ReTeS (F-43m): calculated and measured properties

### Volume
| source | value | notes |
|---|---|---|
| LAK | 22.64 Å³/atom | calculated |
| DFT-LDA | 20.65 Å³/atom | calculated |
| AM05 | 21.26 Å³/atom | calculated |
| MACE-MPA-0 (machine-learned potential) | 21.88 Å³/atom | calculated |
| DFT (PBE) | 21.99 Å³/atom | calculated |
| TM | 21.01 Å³/atom | calculated |
| r2SCAN meta-GGA | 21.69 Å³/atom | calculated |
| DFT (PBEsol) | 21 Å³/atom | calculated |
| HSE06 hybrid DFT | 21.29 Å³/atom | calculated |
| SevenNet-l3i5+D3(BJ) (machine-learned potential) | 20.84 Å³/atom | calculated |
| PET-OMAD-S (machine-learned potential) | 21.09 Å³/atom | calculated |
| optB88-vdW | 22.19 Å³/atom | calculated |
| PET-OMat-S+D3(BJ) (machine-learned potential) | 20.89 Å³/atom | calculated |
| PET-MAD-S 1.6 (machine-learned potential) | 21.32 Å³/atom | calculated |
| lab | 21.19 Å³/atom | diffraction |
| lab | 21.11 Å³/atom | 296 K, diffraction |

### Lattice constant a
| source | value | notes |
|---|---|---|
| r2SCAN meta-GGA | 10.14 Å | calculated |
| DFT (PBE) | 10.18 Å | calculated |
| DFT (PBEsol) | 10.03 Å | calculated |
| lab | 10.057 Å | diffraction |
| lab | 10.044 Å | 296 K, diffraction |